Computed values

Task: estimate the DFT (LDA) result for HfTe2 (P-3m1).
Answer: average volume per atom 27 Å³ per atom

Task: estimate the DFT-PBEsol result for an α-quartz silicon(IV) oxide(0001) slab (P3_121, No. 152) (t_film = 12.7 Å).
Answer: surface energy γ 2.4 J/m²
Measurements on SiO2 (quartz, P3121) find a mean surface energy of 0.78 J/m² (powder).

Task: estimate the PET-MAD-S 1.6 (machine-learned potential) result for rock salt stannous selenide.
Answer: average volume per atom 27 Å³ per atom
Experimentally, it has a volume of 27.27 Å³/atom (diffraction).

Q: What does HSEsol give for a neutral O interstitial in cubic La2O3 (Ia-3) (40-atom cell)?
A: The calculated largest eigenvalue gap in the neighborhood of the Fermi level is 4.743 eV and the calculated HOMO-LUMO energy gap ΔEHL is 4.743 eV.
Experimentally, La2O3 (C-form, Ia-3) has an optical gap of 5.6 eV (film, onset of strong absorption, UV absorption edge).

Q: What does DFT-PBE give for a Sr2H3I(11-20) slab (P-3m1, No. 164) (t_film = 10.6 Å)?
A: The surface energy γ is 0.4 J/m².

Task: estimate the PBE+D3(BJ) result for substitutional phosphorus on the tellurium site in Hf2SSe2Te (P3m1, No. 156) (1 of 4 replaced) (remark: doubtful).
Answer: DOS within ~0.4 eV of EF 0.194 states/eV per atom

Task: estimate the MACE-MPA-0 (machine-learned potential) result for a neutral germanium vacancy defect (next to 3 C) in Ge3C (P3m1, No. 156) (germanium-rich, 36 atoms/cell).
Answer: energy of formation 2.1 eV

Q: What does DFT-PBEsol give for a γ-TaNO(001) slab (t_film = 6.4 Å)?
A: The mean nearest-neighbour distance is 1.932 angstrom, the separation of the film's two opposite outermost atomic planes is 4.715 angstrom and the shortest interatomic contact is 1.870 angstrom.

Task: estimate the DFT (LDA) result for Li3PSe3S (Cm, No. 8).
Answer: electron effective mass 1.10 m₀

Task: estimate the HSEsol result for Fe substituting for Zn (site 2 of 4) in MgZn2O3 (P3m1) (1 in 12) (remark: doubtful: the moment doesn't fit the electron count, so bands are partly filled on this k-mesh).
Answer: calculated largest eigenvalue gap in the neighborhood of the Fermi level 2.457 eV, calculated HOMO-LUMO energy gap ΔEHL 0.000 eV, net spin magnetization integrated over the cell 4.222 Bohr magnetons and maximum atom-resolved spin moment 3.738 Bohr magnetons
In experiments on MgZn2O3 (alloy, P63mc), the band gap is 3.99 eV (film, optical transmission).

Q: What does DFT-PBEsol give for In2GaAs3 (P3m1, No. 156)?
A: The lattice constant a is 4.204 angstrom, the c is 10.33 angstrom, the calculated density is 5.504 g/cm^3, the mean nearest-neighbour distance is 2.541 angstrom and the shortest interatomic contact is 2.450 angstrom.

Task: estimate the DFT-r2SCAN result for MoRu2Al (Fm-3m, No. 225).
Answer: lattice constant a 6.084 angstrom

Task: estimate the DFT-HSE06 result for indium monoarsenide (InAs) (P3m1, No. 156).
Answer: calculated largest eigenvalue gap in the neighborhood of the Fermi level 0.605 eV and calculated HOMO-LUMO energy gap ΔEHL 0.605 eV
In experiments on InAs (phase not stated), the band gap is 0.36 eV (typical value).

Q: What does PBE+D3 give for a (100)-oriented film of calcium pernitride (CaN2) (approximately 9 Å thick, with Ba on the outermost Ca sites)?
A: The electron work function is 1.6 eV.

Task: estimate the DFT-PBEsol result for InGaAsN (Pmm2, No. 25).
Answer: calculated density 6.118 g/cm^3, mean nearest-neighbour distance 2.163 angstrom, mean N–neighbor distance (4 nearest neighbors) 2.112 angstrom and mean As–neighbor distance (4 nearest neighbors) 2.534 angstrom

Task: estimate the DFT-r2SCAN result for ordered Mg0.5Zn0.5O (P4/mmm, No. 123).
Answer: calculated largest eigenvalue gap in the neighborhood of the Fermi level 2.306 eV and calculated HOMO-LUMO energy gap ΔEHL 2.306 eV
In experiments on Mg0.5Zn0.5O (alloy), the band gap is 4.5 eV (film, metastable solid solution).